* Al2S3 (R-3c): r2SCAN+rVV10 cell volume per atom 17.1 Å3/atom
* RhAg7K24F48 (P-1): r2SCAN cell volume per atom 16.4 Å3/atom
* MgK4Cl6 (R-3c): r2SCAN cell volume per atom 27.9 Å3/atom
* Ca2PbO4 (Pbam): r2SCAN cell volume per atom 13.8 Å3/atom [lab value: volume = 13.73 Å³/atom (diffraction)]
* MgSiAsP (I212121): r2SCAN cell volume per atom 22.0 Å3/atom
* InAsS4 (I-4): r2SCAN cell volume per atom 26.4 Å3/atom
* Tl2PdSr (Cmcm): r2SCAN cell volume per atom 25.9 Å3/atom [lab value: volume = 25.20 Å³/atom (273 K, diffraction)]
* AuScO2 (P63/mmc): r2SCAN cell volume per atom 13.8 Å3/atom
* Sr2NiRh2 (Cmce): r2SCAN cell volume per atom 21.9 Å3/atom
* NiTi2B2 (P4/mbm): r2SCAN cell volume per atom 10.3 Å3/atom
* Bi4Sr3 (Cmcm): r2SCAN cell volume per atom 36.2 Å3/atom
* GaAl26P27 (F-43m): B3LYP cell volume per atom 21.0 Å3/atom
* LaPd2Ga3 (P6/mmm): r2SCAN cell volume per atom 18.3 Å3/atom [lab value: volume = 18.29 Å³/atom (diffraction)]
* Mg24Zn7TiTe32 (P-43m): r2SCAN+rVV10 cell volume per atom 32.2 Å3/atom
* SnNiSc (P-62c): r2SCAN cell volume per atom 17.6 Å3/atom [lab value: SnNiSc (Pnma): volume = 18.03 Å³/atom (diffraction)]
* Mg3Hg12WS16 (I-43m): r2SCAN+rVV10 cell volume per atom 25.0 Å3/atom
* CdSb2 (I4122): r2SCAN+rVV10 cell volume per atom 31.5 Å3/atom
* Li2PdSn (Fm-3m): r2SCAN+rVV10 cell volume per atom 14.9 Å3/atom
* MgCl4 (R-3m): r2SCAN+rVV10 cell volume per atom 25.6 Å3/atom
* Zn7HgTl24Cl40 (I-4m2): HSEsol cell volume per atom 27.5 Å3/atom
* CaCu5-type Co5Y: r2SCAN cell volume per atom 13.8 Å3/atom [lab value: volume = 14.06 Å³/atom (diffraction)]
* Co12Zr2P7 (P-6): r2SCAN cell volume per atom 11.4 Å3/atom
* xenotime-type holmium orthoarsenate: r2SCAN cell volume per atom 12.9 Å3/atom
* AlInSe3 (P61): r2SCAN+rVV10 cell volume per atom 26.6 Å3/atom
* Ti3Y4O12 (R-3): r2SCAN cell volume per atom 11.3 Å3/atom
* Zr9O2N4 (C2/m): PBEsol cell volume per atom 14.2 Å3/atom
* Halon 1301 (Cmc21): r2SCAN+rVV10 cell volume per atom 16.8 Å3/atom [lab value: CBrF3 (P21/c): volume = 17.63 Å³/atom (2 K, diffraction)]
* aluminum arsenide: r2SCAN+rVV10 cell volume per atom 22.7 Å3/atom [lab value: volume = 22.67 Å³/atom (diffraction)]
* SiTeS (C2/m): r2SCAN cell volume per atom 32.8 Å3/atom
* MoRh15Co8S32 (R-3m): r2SCAN cell volume per atom 17.0 Å3/atom
* Ni2LaP2 (I4/mmm), no spin: r2SCAN cell volume per atom 16.0 Å3/atom [lab value: Ni2LaP2 (I4/mmm): volume = 15.47 Å³/atom (diffraction)]
* Al7BN8 (Cm): r2SCAN cell volume per atom 9.8 Å3/atom